[optB88-vdW] monoclinic InSbSeTe2 [C2/m, monoclinic], +3% uniaxial strain along [010]: atomic volume = 31.3 Å³ per atom
[PBEsol] NbMo [Fd-3m]: atomic volume = 16.3 Å³ per atom
[PBEsol] orthorhombic LaAu2Pt3 [Cmmm, orthorhombic]: atomic volume = 19.1 Å³ per atom
[MS1] cubic Ca4Te3O [Pm-3m, cubic]: atomic volume = 29.6 Å³ per atom
[SCAN] hexagonal Nb4AlC2P [P-6m2, hexagonal]: atomic volume = 14.2 Å³ per atom
[r²SCAN+D4+SOC] orthorhombic BaAl2Se2Te2 [Cccm, orthorhombic], +1% uniaxial strain along [100]: atomic volume = 32.6 Å³ per atom
[PBEsol] cubic SrZrF6 [Fm-3m, cubic]: atomic volume = 21.5 Å³ per atom
[HSE06] trigonal Hg2Zn4S3Se3 [P3m1, trigonal], +1% uniaxial strain along [0001]: atomic volume = 23.6 Å³ per atom
[MACE-MPA-0 (machine-learned potential)] SrTa2Si2C [P4/mmm]: atomic volume = 18.0 Å³ per atom
[r2SCAN] hexagonal PtAu3 [P-6m2, hexagonal]: atomic volume = 16.9 Å³ per atom
[HSE06] orthorhombic Sc2HfN3 [Immm, orthorhombic]: atomic volume = 11.3 Å³ per atom
[LDA] tetragonal PbO2 [I41/amd, tetragonal], -1.5% biaxial strain in the (100) plane: atomic volume = 14.8 Å³ per atom; vs experiment: unstrained PbO2 (P42/mnm): volume 13.88 Å³/atom (diffraction)
[r2SCAN] monoclinic BaSr2NiO4 [C2/c, monoclinic], at 5 GPa: atomic volume = 15.6 Å³ per atom
[PBEsol] monoclinic Cd3ZnS3Se [Pm, monoclinic]: atomic volume = 24.0 Å³ per atom
[r2SCAN] tetragonal LuMnNO [P4/mmm, tetragonal] (remark: not the ground state): atomic volume = 12.2 Å³ per atom
[GFN1-xTB (tight binding)] cubic Ga4P3Sb [P-43m, cubic]: atomic volume = 23.9 Å³ per atom
[r2SCAN] Mg2Hg4TeSSe4 [C2/m]: atomic volume = 23.3 Å³ per atom
[HSE06] triclinic InFeF6 [P-1, triclinic], -1% uniaxial strain along [11-20]: atomic volume = 14.8 Å³ per atom
[HSE03] tetragonal SrMgAgSn2 [I-4m2, tetragonal], +3% uniaxial strain along [001]: atomic volume = 27.1 Å³ per atom
[MACE-MPA-0 (machine-learned potential)] tetragonal CaPtSn [P4/nmm, tetragonal]: atomic volume = 25.1 Å³ per atom
[HSE06] rhombohedral BaCu2Al [R-3m, rhombohedral]: atomic volume = 23.6 Å³ per atom
[SevenNet-0 (machine-learned potential)] trigonal CsLuS2O8 [P-3m1, trigonal]: atomic volume = 18.7 Å³ per atom
[optB88-vdW] SrNi3Si2 [P6/mmm]: atomic volume = 15.2 Å³ per atom
[rVV10] orthorhombic CuSiO3 [Pmma, orthorhombic] (remark: not the ground state): atomic volume = 11.8 Å³ per atom; vs experiment: CuSiO3 (R-3): volume 15.50 Å³/atom (diffraction)
[HSE06] Mo3WO12 [Pm]: atomic volume = 14.0 Å³ per atom
[vdW-DF3-opt2] monoclinic Cs2KRbAg2Sb2 [Pm, monoclinic]: atomic volume = 38.0 Å³ per atom
[r2SCAN] CsK2Br3 [P-3m1]: atomic volume = 40.0 Å³ per atom
[PBEsol] tetragonal AgInSn [P42/mmc, tetragonal]: atomic volume = 24.1 Å³ per atom
[PBEsol] trigonal In2Ga3AlAs6 [P3m1, trigonal]: atomic volume = 24.5 Å³ per atom
[MS1] cubic ScTiAl4 [F-43m, cubic]: atomic volume = 17.1 Å³ per atom
[HSE06] orthorhombic YRuCu [Imma, orthorhombic], -2% biaxial strain in the (001) plane: atomic volume = 16.8 Å³ per atom
[PET-OMAD-S (machine-learned potential)] orthorhombic CaZnAl [Imma, orthorhombic]: atomic volume = 19.9 Å³ per atom